Calculated properties

compound & space group & case & method & result & lab value \\
\hline
Cd$_{4}$OSe$_{3}$ & P$\bar{4}$3m & temperature: 300 & Boltzmann equation in PET-MAD, on a structure that the potential relaxed and DFT didn't & direction-averaged lattice thermal conductivity at room temperature from the phonon BTE with a machine-learning interatomic potential 1.99 W/m-K; lattice thermal conductivity along the most conductive direction at room temperature from the Boltzmann transport equation with a machine-learned potential 1.99 W/m-K; κ$_{L}$ along the lowest-κ direction at room temperature (MLIP, BTE) 1.99 W/m-K; lattice thermal conductivity anisotropy ratio κ$_{max}$/κ$_{min}$ at room temperature (BTE, machine-learned potential) 1.00; average isotopically pure lattice thermal conductivity at room temperature (BTE, machine-learning potential) 2.01 W/m-K; mean relative phonon linewidth at room temperature (BTE, machine-learning potential) 3.32 % & - \\
Sr$_{2}$Si (strontium silicide) & Pnma & - & HSE06+D3 & heat of formation -0.5 eV atom⁻¹ & formation enthalpy = -119.1 kJ/mol (powder, 298 K, Knudsen effusion mass spectrometry and weight loss) \\
La-Mg-Bi compound LaMgBi$_{2}$ & P4/nmm & - & r2SCAN+rVV10 & maximum local magnetic moment 0.13 μB; volume magnetization μ$_{0M}$ 0.04 T; absolute value of the spin polarization at E$_{F}$ 39 % & - \\
NaSb3O4Cl2 & Amm2 & - & perturbation theory (r2SCAN) & high-frequency dielectric constant used as input to AMSET 5.0 & - \\
V-Pd-Al compound VPd$_{6}$Al & P4/mmm & (113) slab & DFT-PBEsol & vacuum work function 4.8 eV & - \\
beta-GaS & P6$_{3}$/mmc & - & derived from AMSET without the carriers' screening of phonons (r2SCAN's bands fitted to HSE06's, with spin-orbit coupling), and from the phonons' Boltzmann equation (r2SCAN+rVV10) & maximum n-type thermoelectric figure of merit at 600 K (κ$_{L}$ scaled from 300 K) 0.103 & - \\
Li-Ba-Zn compound Li$_{2}$Ba$_{6}$Zn & Fmmm & (100) slab & DFT (LDA) & vacuum work function 2.7 eV & - \\
alpha-Al$_{11}$La$_{3}$ & - & - & DFT-r2SCAN & fraction of the positive contribution to thermal expansion canceled by modes with negative Grüneisen parameters at room temperature (r2SCAN) 0.00 %; direction-averaged CLTE at room temperature (full QHA with r2SCAN) 14.7 ppm/K & - \\